Relaxed structures from a DFT study of Rh on Ce's site in CeO2 (Fm-3m)

They can include metastable forms and reference structures, such as a clean host or a free molecule. Learned potentials proposed many of the starting structures, and made any amorphous part.

A periodic cell (Ce19O40Rh, charge -1), relaxed in r2SCAN:
60
Lattice="-2.7188 5.4377 8.1565 8.1565 5.4377 2.7188 -8.1565 5.4377 -2.7188" pbc="T T T"
O -6.861 6.735 -1.615
O -4.182 4.067 -1.351
O -4.119 6.787 -1.336
Ce -5.481 5.427 -0.054
Ce -2.671 2.647 0.011
Ce 0.001 5.439 0
Ce -2.733 8.143 0.041
O -1.337 6.634 1.303
O -6.787 6.787 1.269
O -4.194 9.532 1.333
O 1.101 9.575 1.281
O -1.349 3.924 1.362
O -4.053 4.065 1.379
O 1.375 4.058 1.386
O -4.09 6.787 1.395
O 1.412 6.819 1.357
O -1.656 9.192 1.658
Ce 0.002 2.656 2.676
Ce -2.734 5.414 2.716
Ce 2.712 5.423 2.721
Ce -5.458 8.16 2.72
Ce -0.032 8.15 2.715
Ce -2.712 10.838 2.74
O 6.857 6.514 4.02
O -1.408 6.775 3.968
O 1.397 9.513 4.03
O -1.38 4.064 4.088
O 1.319 4.054 4.071
O -4.114 6.803 4.126
O 1.374 6.792 4.085
O 4.109 6.802 4.08
O -6.826 9.512 4.079
O -4.091 9.523 4.073
O -9.573 9.799 4.136
O -1.337 12.249 4.068
O -4.036 12.261 4.087
O -1.309 9.54 4.191
Ce -0.004 5.476 5.418
Ce -2.685 8.165 5.443
Ce 2.741 8.155 5.438
Ce -5.429 10.891 5.438
Ce 0.016 10.902 5.441
Ce -2.716 13.657 5.483
O -1.061 7.123 6.501
O 1.477 6.783 6.824
O -4.129 9.495 6.802
O 1.373 9.528 6.763
O 1.337 12.249 6.781
O -4.092 12.256 6.773
O -1.367 12.39 6.796
O -3.82 6.74 6.875
O 4.07 9.528 6.891
O -1.38 9.681 6.855
Ce 0.016 8.171 8.119
Ce -0.046 13.667 8.146
Rh -2.719 5.437 8.154
Ce 2.763 10.891 8.211
O 1.403 9.529 9.493
O 1.463 12.248 9.51
O 4.145 9.578 9.775

A periodic cell (Ce19O40Rh, charge -1, atomic moments summing to 2 μB), relaxed in r2SCAN with forces of up to 0.23 eV/Å left:
60
Lattice="-2.7188 5.4377 8.1565 8.1565 5.4377 2.7188 -8.1565 5.4377 -2.7188" pbc="T T T"
O -6.69 6.922 -1.236
Ce -2.774 2.775 -0.027
Ce -5.5 5.44 -0.026
Ce -2.776 8.099 0.017
O -1.381 4.041 1.334
O -1.394 6.775 1.339
O 1.335 6.77 1.349
O -4.094 4.075 1.359
O 1.344 4.118 1.361
O 4.075 4.071 1.365
O -6.818 6.797 1.411
O -4.099 6.797 1.361
O 4.056 6.817 1.36
O -4.089 9.505 1.378
O -1.341 9.477 1.388
O 1.472 9.406 1.479
Ce 0.062 2.726 2.713
Ce -2.72 5.429 2.724
Ce 2.731 5.441 2.715
Rh 7.081 5.435 2.718
Ce -5.452 8.163 2.732
Ce 0.047 8.155 2.707
Ce -2.764 10.847 2.768
O -9.404 9.405 3.947
O -1.366 4.079 4.022
O -1.373 6.781 4.031
O 6.809 6.752 4.038
O -1.358 12.23 4.048
O 1.367 4.074 4.073
O -4.105 6.787 4.076
O 1.377 6.803 4.074
O 4.086 6.802 4.091
O -6.753 9.533 4.089
O -4.058 9.511 4.08
O -1.361 9.514 4.083
O 1.341 9.519 4.129
O -4.044 12.226 4.079
Ce -2.662 8.131 5.449
Ce -5.424 10.886 5.432
Ce -0.009 10.873 5.443
Ce -2.65 13.604 5.429
Ce -0.021 5.44 5.464
Ce 2.718 8.151 5.45
O -1.225 6.904 6.677
O -4.063 6.828 6.767
O 1.418 6.8 6.809
O -6.764 9.54 6.792
O -4.083 9.527 6.794
O -1.374 9.539 6.807
O 1.354 9.53 6.806
O 4.063 9.517 6.827
O -6.764 12.219 6.801
O -1.38 12.208 6.783
O 1.345 12.241 6.809
O -4.079 12.28 6.796
Ce 2.653 10.9 8.111
Ce -0.033 8.123 8.158
Ce -2.723 10.876 8.151
Ce -0.048 13.641 8.153
O 4.085 9.56 9.55

A periodic cell (Ce19O40Rh, charge +1), relaxed in r2SCAN:
60
Lattice="-2.7188 5.4377 8.1565 8.1565 5.4377 2.7188 -8.1565 5.4377 -2.7188" pbc="T T T"
O -6.92 6.69 -1.475
O -4.133 4.071 -1.353
O -4.133 6.805 -1.353
Ce -2.713 2.698 0.009
Ce -5.457 5.438 -0.024
Ce -0.011 5.438 0
Ce -2.712 8.178 0.009
O 1.237 9.624 1.242
O -6.801 6.802 1.311
O -1.257 9.623 1.251
O -4.08 4.079 1.383
O -1.364 4.057 1.379
O 1.366 4.058 1.351
O -4.079 6.797 1.383
O -1.364 6.818 1.379
O 1.366 6.818 1.352
O -4.042 9.511 1.368
Ce -0.003 2.698 2.7
Ce -2.74 5.438 2.734
Ce 2.722 5.438 2.728
Rh 8.139 5.438 2.719
Ce -5.451 8.157 2.719
Ce -0.002 8.179 2.7
Ce -2.708 10.875 2.713
O 6.9 6.69 3.97
O -1.379 9.508 4.037
O 1.355 9.512 4.03
O -1.38 12.244 4.037
O -1.365 4.071 4.119
O 1.369 4.08 4.066
O -4.1 6.802 4.127
O -1.365 6.805 4.12
O 1.369 6.797 4.066
O 4.115 6.802 4.087
O -6.86 9.513 4.069
O -4.114 9.516 4.09
O -4.114 12.235 4.09
O -9.648 9.624 4.186
Ce -0.038 5.438 5.445
Ce 2.706 8.156 5.437
Ce -5.466 10.876 5.428
Ce -0.003 10.876 5.423
Ce -2.741 8.136 5.457
Ce -2.74 13.616 5.456
O 1.296 6.802 6.788
O -4.11 9.496 6.804
O -1.38 9.495 6.778
O 1.334 9.516 6.774
O 4.057 9.511 6.846
O 1.334 12.236 6.775
O -4.109 12.257 6.805
O -1.38 12.257 6.778
O -3.985 6.691 6.915
O -1.491 6.691 6.905
Ce -0.033 8.134 8.148
Ce -0.033 13.618 8.147
Ce 2.712 10.876 8.179
O 1.388 9.508 9.508
O 1.388 12.243 9.508
O 4.172 9.625 9.632

A periodic cell (Ce19O40Rh, charge +3, atomic moments summing to 1.9 μB), relaxed in r2SCAN with forces of up to 0.31 eV/Å left:
60
Lattice="-2.7188 5.4377 8.1565 8.1565 5.4377 2.7188 -8.1565 5.4377 -2.7188" pbc="T T T"
O -6.727 6.891 -1.554
Ce -2.694 2.715 -0.089
Ce -5.379 5.417 0.006
Ce -2.753 8.117 -0.02
Rh -0.116 10.403 0.193
O -6.798 6.79 1.222
O 1.404 4.155 1.34
O -4.076 6.78 1.312
O 1.356 6.882 1.34
O -1.286 9.277 1.272
O -4.049 9.513 1.331
O -1.336 3.909 1.358
O -4.059 4.094 1.352
O 1.25 9.672 1.412
O -1.346 6.663 1.464
Ce 0.008 2.733 2.69
Ce -2.713 5.407 2.737
Ce 2.765 5.464 2.696
Ce -5.437 8.153 2.664
Ce -2.721 10.866 2.673
Ce 0.017 8.081 2.808
O 7.021 6.35 3.869
O 1.364 4.068 4.05
O -4.046 6.827 3.96
O -6.865 9.541 4.045
O -1.391 9.537 4
O -1.39 12.272 3.966
O -1.305 4.071 4.122
O 1.417 6.746 4.07
O 4.192 6.818 4.061
O -4.126 9.548 4.052
O 1.375 9.475 4.073
O -4.118 12.247 4.071
O -1.32 6.807 4.346
O -9.723 9.548 4.273
Ce 0.069 5.393 5.407
Ce 2.751 8.175 5.42
Ce -2.821 8.268 5.379
Ce -5.473 10.927 5.417
Ce 0.002 10.887 5.375
Ce -2.731 13.604 5.425
O -4.184 7.057 6.58
O -1.33 9.44 6.743
O -1.346 12.225 6.736
O 1.359 12.286 6.733
O 1.247 6.855 6.758
O -6.823 9.506 6.78
O 4.111 9.521 6.835
O 1.405 9.6 6.757
O -4.089 9.682 6.789
O -6.784 12.254 6.772
O -4.069 12.364 6.807
O -1.656 6.551 7.949
Ce 0.128 8.33 8.129
Ce 2.759 10.992 8.119
Ce -0.014 13.598 8.136
Ce -2.706 10.891 8.155
O 1.417 9.542 9.478
O 1.323 12.25 9.48
O 4.084 9.778 9.638

A periodic cell (Ce19O40Rh, charge -3), relaxed in r2SCAN with forces of up to 0.21 eV/Å left:
60
Lattice="-2.7188 5.4377 8.1565 8.1565 5.4377 2.7188 -8.1565 5.4377 -2.7188" pbc="T T T"
O -6.671 6.913 -1.23
Ce -2.73 2.729 -0.01
Ce -5.471 5.439 -0.04
Ce -0.002 5.438 0.003
Ce -2.73 8.147 -0.01
O -4.094 4.075 1.348
O -1.375 4.088 1.337
O -4.094 6.801 1.348
O -1.375 6.788 1.336
O 1.334 4.108 1.359
O 4.028 4.063 1.36
O -6.805 6.787 1.414
O 1.334 6.768 1.359
O 4.029 6.812 1.36
O -4.114 9.508 1.377
O -1.375 9.466 1.411
O 1.487 9.401 1.489
Ce 0.033 2.706 2.699
Ce -2.721 5.439 2.699
Ce 2.724 5.438 2.721
Rh 6.874 5.437 2.718
Ce -5.438 8.16 2.729
Ce 0.033 8.171 2.7
Ce -2.716 10.875 2.732
O -9.378 9.406 3.948
O -1.376 4.093 4.022
O -1.376 6.785 4.021
O 1.354 4.07 4.081
O -4.086 6.792 4.058
O 1.354 6.806 4.08
O 4.042 6.806 4.096
O 6.781 6.848 4.129
O -6.736 9.528 4.083
O -4.045 9.511 4.078
O -1.339 9.516 4.104
O 1.352 9.527 4.133
O -4.045 12.241 4.077
O -1.338 12.236 4.105
Ce 2.718 8.153 5.448
Ce -5.407 10.876 5.435
Ce -0.024 5.439 5.461
Ce -2.67 8.128 5.452
Ce -0.002 10.875 5.46
Ce -2.671 13.623 5.452
O -4.097 6.843 6.742
O -1.223 6.907 6.667
O 1.42 6.786 6.803
O -6.744 9.534 6.78
O -4.054 9.522 6.789
O -1.363 9.542 6.815
O 1.355 9.508 6.812
O 4.071 9.522 6.776
O -6.744 12.218 6.78
O -4.054 12.23 6.79
O -1.362 12.21 6.814
O 1.355 12.243 6.812
Ce -0.035 8.108 8.161
Ce 2.699 10.875 8.155
Ce -0.034 13.643 8.162
O 4.059 9.47 9.46

A periodic cell (Ce19O40Rh, charge -2, atomic moments summing to 1.1 μB), relaxed in r2SCAN with forces of up to 0.16 eV/Å left:
60
Lattice="-2.7188 5.4377 8.1565 8.1565 5.4377 2.7188 -8.1565 5.4377 -2.7188" pbc="T T T"
O -6.674 6.914 -1.234
Ce -2.758 2.757 -0.008
Ce -5.481 5.439 -0.03
Ce -0.007 5.438 -0.003
Ce -2.755 8.125 -0.007
O -1.385 4.076 1.334
O -1.383 6.797 1.334
O -4.094 4.075 1.355
O 1.336 4.11 1.356
O 4.048 4.067 1.362
O -6.812 6.791 1.411
O -4.094 6.803 1.357
O 1.336 6.766 1.356
O 4.049 6.813 1.362
O -4.098 9.51 1.374
O -1.347 9.485 1.39
O 1.483 9.4 1.486
Ce 0.042 2.716 2.702
Ce -2.72 5.439 2.71
Ce 2.723 5.439 2.717
Rh 6.962 5.427 2.725
Ce -5.442 8.161 2.729
Ce 0.043 8.159 2.706
Ce -2.744 10.876 2.745
O -9.381 9.407 3.95
O -1.376 4.091 4.025
O -1.376 6.786 4.026
O 1.363 4.072 4.077
O -4.095 6.792 4.081
O 1.364 6.804 4.077
O 4.06 6.807 4.091
O 6.808 6.82 4.097
O -6.74 9.526 4.088
O -4.05 9.516 4.076
O -1.352 9.517 4.082
O 1.345 9.524 4.131
O -4.049 12.238 4.074
O -1.35 12.234 4.078
Ce -2.664 8.135 5.449
Ce 2.714 8.154 5.449
Ce -5.412 10.877 5.437
Ce -0.01 10.875 5.45
Ce -2.663 13.616 5.445
Ce -0.021 5.438 5.459
O -1.224 6.907 6.669
O -4.072 6.812 6.778
O 1.417 6.789 6.807
O -6.754 9.535 6.789
O -4.07 9.506 6.792
O -1.371 9.542 6.807
O 1.353 9.517 6.81
O 4.06 9.525 6.797
O -6.753 12.219 6.789
O -4.068 12.244 6.793
O -1.371 12.21 6.804
O 1.352 12.236 6.81
Ce 2.671 10.877 8.134
Ce -0.037 8.116 8.158
Ce -0.038 13.636 8.158
O 4.085 9.496 9.487

A periodic cell (Ce19O40Rh, atomic moments summing to 1 μB), relaxed in r2SCAN with forces of up to 0.10 eV/Å left:
60
Lattice="-2.7188 5.4377 8.1565 8.1565 5.4377 2.7188 -8.1565 5.4377 -2.7188" pbc="T T T"
O -6.875 6.721 -1.579
O -4.168 4.065 -1.352
O -4.12 6.791 -1.343
Ce -2.681 2.667 0.005
Ce -5.466 5.429 -0.043
Ce -2.721 8.149 0.041
O 1.118 9.619 1.234
O -1.336 6.667 1.326
O -6.785 6.791 1.28
O -4.156 9.526 1.339
O -1.347 3.951 1.365
O -4.054 4.073 1.378
O 1.387 4.062 1.372
O -4.076 6.791 1.391
O 1.405 6.832 1.35
O -1.567 9.278 1.572
Ce 0.009 2.674 2.684
Ce -2.725 5.418 2.726
Ce 2.726 5.429 2.717
Ce -5.451 8.16 2.718
Ce -0.028 8.155 2.706
Ce -2.708 10.836 2.727
O 6.907 6.53 3.973
O -1.379 6.793 4.015
O 1.391 9.506 4.014
O -1.349 12.248 4.043
O -1.364 4.07 4.1
O 1.34 4.063 4.063
O -4.099 6.803 4.13
O 1.379 6.787 4.082
O 4.128 6.804 4.079
O -6.829 9.516 4.072
O -4.088 9.522 4.071
O -9.585 9.745 4.146
O -4.058 12.249 4.09
O -1.325 9.527 4.159
Ce -0.001 5.466 5.421
Ce -2.691 8.161 5.445
Ce 2.741 8.154 5.433
Ce -5.438 10.892 5.431
Ce 0.015 10.893 5.429
Ce -2.714 13.637 5.468
O -1.207 6.964 6.647
O 1.423 6.798 6.806
O -4.117 9.5 6.797
O 1.366 9.524 6.758
O -1.369 9.616 6.83
O 1.344 12.243 6.778
O -4.092 12.266 6.78
O -1.362 12.343 6.783
O -3.858 6.724 6.888
O 4.075 9.518 6.88
Rh -2.685 5.467 8.125
Ce 0.016 8.167 8.121
Ce -0.031 13.646 8.14
Ce -2.713 10.872 8.153
Ce 2.756 10.887 8.196
O 1.421 9.52 9.493
O 1.449 12.247 9.502
O 4.195 9.624 9.761

A periodic cell (Ce19O40Rh, charge +2, atomic moments summing to 2.8 μB), relaxed in r2SCAN with forces of up to 0.25 eV/Å left:
60
Lattice="-2.7188 5.4377 8.1565 8.1565 5.4377 2.7188 -8.1565 5.4377 -2.7188" pbc="T T T"
O -4.245 4.083 -1.323
O -4.158 6.811 -1.313
Rh 0.004 0.346 0.017
Ce -2.784 2.771 -0.003
Ce -0.01 5.424 0.004
Ce -5.485 5.473 -0.011
Ce -2.739 8.125 0.102
O 0.998 9.926 1
O 1.202 1.545 1.186
O -1.361 3.913 1.321
O -6.8 6.783 1.289
O 1.361 6.969 1.348
O -4.189 9.545 1.342
O -4.108 4.117 1.406
O 1.433 4.2 1.378
O -1.359 6.614 1.383
O -4.094 6.803 1.397
O -1.623 9.201 1.621
Ce -0.008 2.742 2.718
Ce 2.733 5.494 2.72
Ce -0.081 8.114 2.735
Ce -5.454 8.164 2.723
Ce -2.742 5.41 2.756
Ce -2.764 10.793 2.752
O -9.278 9.207 3.817
O 1.354 9.496 3.942
O -1.385 4.098 3.979
O 6.875 6.418 4.029
O -1.371 12.253 4.036
O 1.319 4.048 4.078
O -1.367 6.817 4.125
O 1.375 6.77 4.082
O 4.114 6.842 4.076
O -4.061 9.485 4.085
O -6.714 9.552 4.105
O -4.11 12.207 4.078
O -4.102 6.783 4.154
O -1.354 9.534 4.178
Ce 0.023 5.36 5.408
Ce 2.709 8.15 5.44
Ce -5.47 10.932 5.444
Ce 0 10.853 5.405
Ce -2.65 13.545 5.415
Ce -2.73 8.178 5.45
O 1.311 6.848 6.804
O -1.373 9.358 6.839
O -4.164 9.64 6.782
O 1.366 9.562 6.757
O -1.384 12.058 6.78
O 1.349 12.247 6.771
O -4.101 12.416 6.814
O -1.437 6.436 6.864
O -3.938 6.98 6.978
O 4.06 9.5 6.953
Ce -0.015 13.584 8.07
Ce 0.051 8.21 8.161
Ce 2.723 10.919 8.158
O 1.526 9.523 9.489
O 1.413 12.251 9.474
O 4.488 9.93 9.932

A periodic cell (Ce19O40Rh, charge +5), relaxed in r2SCAN with forces of up to 0.22 eV/Å left:
60
Lattice="-2.7188 5.4377 8.1565 8.1565 5.4377 2.7188 -8.1565 5.4377 -2.7188" pbc="T T T"
O -4.205 4.102 -1.348
O -4.189 6.848 -1.322
Ce -2.744 2.78 -0.101
Ce -2.779 8.081 0.038
Ce -5.353 5.415 0.082
Rh -0.344 10.482 0.417
O 1.366 1.389 0.679
O -6.797 6.788 1.133
O 1.063 9.699 1.213
O -1.317 3.913 1.326
O -4.111 9.523 1.343
O -4.055 4.098 1.4
O 1.459 4.093 1.379
O -4.071 6.771 1.367
O 1.359 6.89 1.354
O -1.342 6.675 1.464
O -1.475 9.34 1.469
Ce 0.015 2.821 2.745
Ce 2.779 5.49 2.7
Ce -5.427 8.175 2.677
Ce -2.707 5.416 2.771
Ce -0.015 8.029 2.844
Ce -2.809 10.862 2.782
O 7.003 6.454 3.899
O -9.35 9.377 3.932
O -1.315 4.098 4.014
O -4.053 6.842 4.017
O 1.379 9.465 3.985
O -1.38 12.281 3.977
O 1.357 4.068 4.079
O 1.434 6.756 4.083
O 4.2 6.828 4.053
O -1.379 9.55 4.084
O -6.724 9.565 4.089
O -4.092 9.56 4.074
O -4.127 12.242 4.074
O -1.319 6.814 4.326
Ce -0.002 10.874 5.344
Ce 0.079 5.356 5.43
Ce 2.758 8.17 5.421
Ce -2.8 8.27 5.406
Ce -5.489 10.949 5.443
Ce -2.653 13.582 5.421
O -4.142 7.03 6.668
O 1.449 9.644 6.701
O -1.373 12.12 6.742
O 1.358 12.294 6.681
O 1.239 6.883 6.795
O -1.325 9.375 6.789
O -4.128 9.685 6.793
O -4.115 12.387 6.822
O 4.132 9.53 6.932
O -1.851 6.285 7.708
Ce 0.021 13.56 8.041
Ce 0.239 8.432 8.112
Ce 2.792 11.027 8.107
Ce -2.706 10.881 8.159
O 1.352 12.271 9.441
O 1.563 9.586 9.475
O 4.285 9.733 9.835

A periodic cell (Ce19O40Rh, charge +5, atomic moments summing to 1.8 μB), relaxed in r2SCAN with forces of up to 0.42 eV/Å left:
60
Lattice="-2.7188 5.4377 8.1565 8.1565 5.4377 2.7188 -8.1565 5.4377 -2.7188" pbc="T T T"
O -4.124 4.074 -1.313
O -4.268 6.83 -1.311
Ce -2.686 2.701 0.013
Ce 0.003 5.434 0.021
Rh -0.331 10.545 0.003
Ce -5.384 5.345 0.09
Ce -2.808 8.039 0.062
O -6.801 6.807 1.163
O -1.378 9.497 1.249
O 1.144 9.693 1.31
O -1.347 4.012 1.407
O 1.405 3.999 1.367
O -4.038 4.052 1.391
O -4.088 6.726 1.435
O -1.349 6.771 1.447
O 1.406 6.823 1.367
O -4.068 9.474 1.389
Ce 2.772 5.455 2.734
Ce 0.028 8.148 2.747
Ce -5.452 8.171 2.722
Ce -2.73 10.887 2.745
Ce -0.026 2.799 2.799
Ce -2.695 5.436 2.796
O 7.145 6.522 4.03
O -1.382 9.543 4.017
O 1.373 4.11 4.092
O 1.427 6.792 4.072
O 4.21 6.789 4.08
O -6.902 9.548 4.095
O 1.379 9.494 4.08
O -4.115 9.564 4.099
O -4.091 12.248 4.109
O -1.396 12.291 4.061
O -1.304 4.09 4.157
O -1.307 6.845 4.233
O -4.065 6.874 4.15
O -9.833 9.78 4.197
Ce 0.085 5.452 5.397
Ce -2.735 8.27 5.368
Ce 0.002 10.944 5.394
Ce 2.769 8.164 5.456
Ce -5.494 10.886 5.452
Ce -2.759 13.588 5.466
O 1.337 12.29 6.733
O 1.354 6.866 6.801
O -4.087 9.406 6.809
O -1.328 9.589 6.75
O 1.424 9.619 6.781
O -4.166 12.158 6.843
O -1.388 12.337 6.805
O -3.838 6.457 6.936
O 4.113 9.546 6.87
O -1.275 6.912 7.009
Ce 0.199 8.408 8.143
Ce 2.758 10.94 8.142
Ce -0.028 13.621 8.169
O -1.569 6.549 8.252
O 1.438 9.581 9.523
O 1.452 12.292 9.485
O 4.03 9.42 9.676

A periodic cell (Ce19O40Rh, charge +4, atomic moments summing to 0.9 μB), relaxed in r2SCAN with forces of up to 0.29 eV/Å left:
60
Lattice="-2.7188 5.4377 8.1565 8.1565 5.4377 2.7188 -8.1565 5.4377 -2.7188" pbc="T T T"
O -4.19 4.091 -1.357
O -4.125 6.838 -1.333
Ce -2.737 2.758 -0.098
Ce -5.356 5.418 0.043
Ce -2.757 8.1 0.037
Rh -0.316 10.52 0.38
O 1.392 1.409 0.869
O -6.79 6.783 1.14
O 1.063 9.682 1.23
O -1.319 3.916 1.317
O 1.352 6.896 1.348
O -4.119 9.527 1.345
O -4.062 4.097 1.386
O 1.453 4.125 1.372
O -4.075 6.774 1.35
O -1.346 6.675 1.466
O -1.468 9.352 1.452
Ce 0.012 2.799 2.722
Ce 2.765 5.49 2.704
Ce -5.431 8.169 2.674
Ce -2.718 5.409 2.758
Ce -0.022 8.053 2.822
Ce -2.792 10.857 2.764
O 6.982 6.461 3.926
O -9.356 9.373 3.919
O -1.323 4.092 3.993
O -4.061 6.826 4.002
O 1.381 9.474 3.99
O -1.371 12.277 3.987
O 1.349 4.059 4.071
O 1.424 6.759 4.079
O 4.189 6.829 4.056
O -4.09 9.547 4.071
O -1.375 9.544 4.087
O -6.727 9.565 4.08
O -4.13 12.242 4.071
O -1.332 6.806 4.33
Ce 0.071 5.348 5.418
Ce 2.75 8.171 5.421
Ce -2.811 8.253 5.405
Ce -5.476 10.947 5.434
Ce 0.004 10.872 5.353
Ce -2.651 13.589 5.415
O -4.167 7.021 6.647
O 1.425 9.624 6.715
O -1.365 12.118 6.748
O 1.355 12.291 6.688
O 1.238 6.876 6.787
O -1.332 9.374 6.787
O -4.124 9.682 6.791
O -4.088 12.387 6.821
O 4.117 9.527 6.921
O -1.744 6.393 7.79
Ce 0.008 13.576 8.044
Ce 0.205 8.385 8.127
Ce 2.772 11.015 8.111
Ce -2.707 10.885 8.159
O 1.332 12.263 9.448
O 1.539 9.573 9.474
O 4.294 9.742 9.808

A periodic cell (Ce19O40Rh, charge +4, atomic moments summing to 2.8 μB), relaxed in r2SCAN with forces of up to 0.55 eV/Å left:
60
Lattice="-2.7188 5.4377 8.1565 8.1565 5.4377 2.7188 -8.1565 5.4377 -2.7188" pbc="T T T"
O -4.12 4.078 -1.37
O -4.113 6.823 -1.367
Ce -2.703 2.732 -0.095
Ce -5.363 5.405 0.041
Ce 0.013 5.454 0.005
Ce -2.777 8.095 -0.01
Rh -0.146 10.365 0.195
O 1.376 1.478 1.016
O -6.794 6.792 1.189
O -4.078 6.778 1.326
O 1.353 6.892 1.341
O -1.27 9.239 1.275
O -4.039 9.512 1.332
O -1.321 3.885 1.365
O -4.052 4.091 1.368
O 1.42 4.146 1.352
O 1.227 9.718 1.413
O -1.348 6.64 1.476
Ce 0.009 2.768 2.729
Ce 2.771 5.465 2.697
Ce -5.441 8.166 2.668
Ce -2.737 10.859 2.692
Ce -2.709 5.408 2.753
Ce 0.026 8.064 2.823
O 7.045 6.307 3.843
O -4.05 6.832 3.968
O -1.387 9.541 3.996
O -1.388 12.275 3.952
O -1.303 4.074 4.131
O 1.373 4.073 4.06
O 1.428 6.75 4.075
O 4.212 6.814 4.058
O 1.381 9.469 4.072
O -6.877 9.554 4.061
O -4.14 9.556 4.05
O -4.115 12.239 4.071
O -9.741 9.506 4.266
O -1.314 6.808 4.354
Ce 0.079 5.394 5.408
Ce 2.761 8.172 5.425
Ce -2.827 8.284 5.369
Ce -5.483 10.933 5.423
Ce 0.003 10.888 5.363
Ce -2.726 13.575 5.408
O -4.171 7.077 6.59
O -1.331 9.412 6.749
O 1.417 9.626 6.742
O -1.351 12.198 6.725
O 1.353 12.304 6.719
O 1.247 6.867 6.767
O -4.096 9.705 6.797
O -4.089 12.394 6.812
O 4.116 9.52 6.863
O -1.625 6.413 7.901
Ce 0.168 8.376 8.114
Ce 2.749 11.022 8.104
Ce -0.015 13.59 8.134
O 1.447 9.553 9.473
O 1.321 12.259 9.471
O 4.082 9.854 9.681

A periodic cell (Ce19O40Rh, charge +7, atomic moments summing to 1.8 μB), relaxed in r2SCAN with forces of up to 0.22 eV/Å left:
60
Lattice="-2.7188 5.4377 8.1565 8.1565 5.4377 2.7188 -8.1565 5.4377 -2.7188" pbc="T T T"
O -6.908 6.696 -1.389
O -4.195 4.096 -1.305
O -4.227 6.788 -1.309
O -0.84 9.631 -0.097
Ce -2.901 2.904 0.006
Ce -0.049 5.441 -0.016
Ce -2.908 7.975 0.042
O -0.847 1.243 0.089
Ce -5.497 5.428 0.109
O -1.385 9.663 1.137
O 1.408 4.081 1.338
O -6.857 6.828 1.34
O 1.336 6.808 1.328
O 1.281 9.586 1.302
O -1.392 3.989 1.4
O -4.133 6.757 1.447
O -1.411 6.789 1.407
O -4.1 9.471 1.369
O -4.135 4.102 1.471
Ce 2.764 5.444 2.696
Ce -5.494 8.158 2.749
Ce 0.033 2.844 2.777
Ce -2.733 5.434 2.816
Ce 0.006 8.041 2.767
Ce -2.905 10.845 2.774
O -1.439 12.245 3.835
O -1.452 9.485 3.93
O 1.287 9.479 4.046
O -1.341 4.064 4.131
O 1.369 4.102 4.059
O -1.342 6.806 4.139
O 1.42 6.79 4.058
O 4.212 6.815 4.06
O -6.883 9.504 4.097
O -4.153 9.536 4.099
O -9.608 9.63 4.108
O -4.145 12.202 4.078
O -4.115 6.822 4.211
Ce -0.075 10.865 5.343
Ce -2.716 13.48 5.337
Ce 0.058 5.451 5.402
Ce -2.743 8.243 5.375
Rh -10.184 10.88 5.436
Ce 2.679 8.155 5.463
Ce -5.53 10.886 5.46
O -1.415 9.496 6.722
O 1.298 9.549 6.746
O -1.418 12.241 6.687
O 1.306 6.837 6.814
O -4.163 9.52 6.807
O 1.29 12.21 6.754
O -4.171 12.34 6.791
O -1.41 6.734 6.859
O -4.111 6.65 7.014
O 4.054 9.493 7.012
Ce 2.566 10.894 8.041
Ce 0.013 8.235 8.135
Ce -0.014 13.526 8.13
O 1.512 9.501 9.488
O 1.349 12.269 9.463

A periodic cell (Ce19O40Rh, charge +7, atomic moments summing to 3.7 μB), relaxed in r2SCAN with forces of up to 0.19 eV/Å left:
60
Lattice="-2.7188 5.4377 8.1565 8.1565 5.4377 2.7188 -8.1565 5.4377 -2.7188" pbc="T T T"
O -7.017 6.712 -1.352
O -4.177 4.104 -1.312
O -4.245 6.792 -1.305
O -0.965 1.175 -0.083
Ce -2.895 2.902 -0.016
Ce -0.04 5.433 -0.012
Ce -5.503 5.438 0.103
Ce -2.901 7.98 0.055
O -0.984 9.72 0.083
O 1.345 9.586 1.239
O 1.426 4.091 1.345
O -6.846 6.825 1.349
O 1.335 6.818 1.337
O -1.385 3.942 1.383
O -1.409 6.732 1.417
O -4.133 6.755 1.43
O -4.096 9.483 1.359
O -1.35 9.501 1.354
O -4.135 4.107 1.452
Ce 2.778 5.445 2.693
Ce -5.489 8.159 2.737
Ce 0.038 2.848 2.784
Ce -2.734 5.424 2.811
Ce 0.023 8.007 2.795
Ce -2.91 10.851 2.782
O -1.433 12.24 3.845
O -1.448 9.49 3.97
O 1.296 9.47 4.024
O -1.336 4.068 4.125
O 1.372 4.106 4.071
O 1.423 6.772 4.075
O 4.218 6.82 4.061
O -6.9 9.511 4.101
O -4.158 9.539 4.094
O -9.719 9.597 4.081
O -4.136 12.205 4.082
O -4.108 6.828 4.156
O -1.333 6.802 4.17
Ce -0.062 10.861 5.343
Ce -2.714 13.479 5.337
Ce 0.054 5.434 5.419
Ce -2.73 8.266 5.359
Rh -10.172 10.879 5.439
Ce 2.692 8.152 5.461
Ce -5.532 10.904 5.462
O -1.402 9.483 6.733
O 1.307 9.551 6.738
O -1.407 12.221 6.69
O -4.083 6.791 6.804
O 1.331 6.839 6.813
O -4.155 9.578 6.802
O 1.294 12.222 6.751
O -4.168 12.389 6.806
O -1.335 6.722 6.932
O 4.055 9.497 6.992
Ce 2.571 10.906 8.018
Ce 0.029 8.242 8.146
Ce -0.018 13.524 8.12
O 1.53 9.503 9.476
O 1.342 12.262 9.457
